Calculated properties

Calculations on InAlN2 (R3m) (-0.8% biaxial strain in the (0001) plane) with PBEsol yield a mean electron effective mass of 0.13 electron masses. Experiment gives CdS (P63mc) at ambient pressure a hole mass of 0.8 m_e (density-of-states). With PBEsol, we obtain for wurtzite cadmium monosulfide (6 GPa) a hole mass (harmonic mean over directions) of 0.333 m_e. Calculations on tetragonal ScGaAl2N4 (No. 99) (+2% axial strain in the [001] direction) with PBEsol yield a mean transverse strain of -0.538 %. With PBEsol, we obtain for CaF2-type nickel disilicide (6 GPa) (remark: without LO-TO splitting) a highest zone-center phonon frequency of 353 cm⁻¹. In experiments on PtSn (P63/mmc) at ambient pressure, the volume is 19.78 Å³/atom (diffraction). With LDA, we obtain for NiAs-type PtSn (No. 194) (6 GPa) a volume of 18.9 Å³ per atom. Calculations on cubic Cs2AuSbCl6 (No. 225) (using the Cs2AgSbCl6 cell parameters) with HSE06 yield a computed band gap of 1.01 eV. With PBEsol, we obtain for Ta2NbC3 (I4/mmm) a lattice constant a of 3.141 Å, a lattice constant c of 13.34 Å, a density of 12.38 g/cm³ and a mean distance to the nearest neighbour of 2.205 Å. Calculations on trigonal Cu2Al3 (No. 164) (-1% isotropic strain within the (0001) plane) with EAM (force field) yield an energy relative to the unstrained cell of 3.372 meV/atom and a mean in-plane stress, positive in tension of -3.977 GPa. As measured, ZnSe (P63mc) has a band gap of 2.8 eV (wurtzite, 0 K, direct). With LDA, we obtain for 2H-zinc monoselenide a computed band gap of 1.15 eV. In the lab, InP (F-43m) shows a microindentation hardness of 540 kgf/mm², a longitudinal speed of sound of 5.13 km/s, a transverse speed of sound of 3.1 km/s (zincblende, 300 K) and a Debye temperature of 321 K (zincblende, 0 K). Calculations on indium monophosphide with PET-OMAD-S (machine-learned potential) yield a Vickers hardness (empirical estimate) of 4.773 GPa, a longitudinal speed of sound in a polycrystal of 4.709 km/s, a transverse speed of sound in a polycrystal of 2.577 km/s and an elastic Debye temperature of 290.9 K. Calculations on orthorhombic Si2GeSn (No. 42) (-0.5% axial strain in the [010] direction) with PBEsol yield a bulk modulus of 65 GPa. With PBE, we obtain for tetragonal dinickel silicide (No. 139) (using the Pt2Si cell parameters) a net magnetic moment of 0.00 μB per atom. With PBE, we obtain for tetragonal InAlP2 (No. 115) (+0.8% isotropic strain within the (100) plane) a mean electron effective mass of 0.32 electron masses. In experiments on unstrained LuAu (Pm-3m), the volume is 21.35 Å³/atom (diffraction). Calculations on B2 LuAu (Pm-3m) (+3% biaxial strain in the (001) plane) with PBE+D3(BJ) yield a volume of 21.9 Å³ per atom. With PET-MAD-S 1.6 (machine-learned potential), we obtain for antifluorite dilithium oxide (9 GPa) a mean lattice thermal conductivity at 300 K of 50.02 W/(m K) and a mean lattice thermal conductivity at 300 K with a single isotope of each element of 54.13 W/(m K). With PET-OMAD-S (machine-learned potential), we obtain for calcite-type zinc(II) carbonate a shear modulus (Hill average) of 58.07 GPa, a Young's modulus (Hill average) of 151.1 GPa, an elastic constant C11 of 257.4 GPa, an elastic constant C12 of 106.8 GPa, an elastic constant C13 of 72.71 GPa and an elastic constant C33 of 163.0 GPa. In the lab, CsF (Fm-3m) shows a Poisson's ratio of 0.323 (NaCl structure, polycrystal, 298 K, Voigt-Reuss-Hill average of single-crystal constants, from single-crystal elastic constants) and a Debye temperature of 245 K. Calculations on rock-salt caesium fluoride (No. 225) with PBEsol yield a Poisson's ratio (Hill average) of 0.316, a longitudinal speed of sound in a polycrystal of 2.919 km/s, a transverse speed of sound in a polycrystal of 1.514 km/s and an elastic Debye temperature of 169.4 K. Calculations on hexagonal Nb2MoCN2 (No. 187) with PBEsol yield a volume of 10.6 Å³ per atom. With PBEsol, we obtain for tetragonal AlBAs2 (No. 115) (+2% isotropic strain within the (001) plane) a bulk modulus of 86 GPa. With PBEsol, we obtain for tetragonal InBN2 (No. 115) (-1% isotropic strain within the (001) plane) a strain normal to the (001) plane of 0.716 %. With B3LYP, we obtain for tetragonal B2NP (No. 115) (uniaxial ε_[001] = +4.5%, ε_⊥ = 0) a computed band gap of 2.40 eV. Calculations on orthorhombic NbTiMo2 (No. 65) with PET-OMat-S (machine-learned potential) (remark: without LO-TO splitting) yield a highest zone-center phonon frequency of 222 cm⁻¹. When KI (Fm-3m) is measured, the volume is 44.09 Å³/atom (diffraction). Calculations on NaCl-type potassium iodide with rSCAN yield a volume of 44.7 Å³ per atom. With r2SCAN, we obtain for Heusler ZrCu2In a density of states within about 0.2 eV of the Fermi level of 0.315 states/eV per atom and a mean Fermi velocity of 7.298 10⁵ m/s. In the lab, Rb (Im-3m) at ambient pressure shows a plasma energy of 3.65 eV (from optical plasma edge, core polarisation neglected). Calculations on cubic elemental rubidium (No. 229) (3 GPa) with AM05 yield a density of states within about 0.2 eV of the Fermi level of 0.912 states/eV per atom, a mean Fermi velocity of 6.119 10⁵ m/s, a Drude plasma energy (mean over directions) of 4.135 eV and a resistivity times mean free path, ρλ (mean over directions) of 18.30 10⁻¹⁶ Ω m². As measured, BaF2 (Fm-3m) has a volume of 19.86 Å³/atom (diffraction). With PBEsol, we obtain for fluorite-type barium difluoride a volume of 19.2 Å³ per atom. With PBEsol, we obtain for tetragonal CdZn2Te3 (No. 119) a lowest optical phonon at the zone centre (negative if imaginary) of 31.45 cm⁻¹, a mean lattice thermal conductivity at 300 K of 6.440 W/(m K), a lattice thermal conductivity across the c axis at 300 K of 7.237 W/(m K) and a mean lattice thermal conductivity at 300 K with a single isotope of each element of 6.598 W/(m K). Calculations on trigonal WMoCSi (No. 156) with r2SCAN yield a volume of 12.5 Å³ per atom. Calculations on tetragonal TiTaVAl5 (No. 123) with r2SCAN yield a density of states within about 0.2 eV of the Fermi level of 0.375 states/eV per atom. With r2SCAN, we obtain for body-centered tetragonal indium metal (+2% axial strain in the [100] direction) a density of states within about 0.2 eV of the Fermi level of 0.427 states/eV per atom, a mean Fermi velocity of 15.62 10⁵ m/s and a uniaxial stress, positive in tension of 0.141 GPa. Experiment gives SiO2 (P3221) a volume of 12.55 Å³/atom (diffraction). With BKS (force field), we obtain for beta-cristobalite SiO2 (I-42d) (remark: doubtful) a volume of 16.9 Å³ per atom. In experiments on NbIr3 (Pm-3m), the volume is 14.72 Å³/atom (diffraction). With LDA, we obtain for cubic NbIr3 (No. 221) a volume of 14.4 Å³ per atom.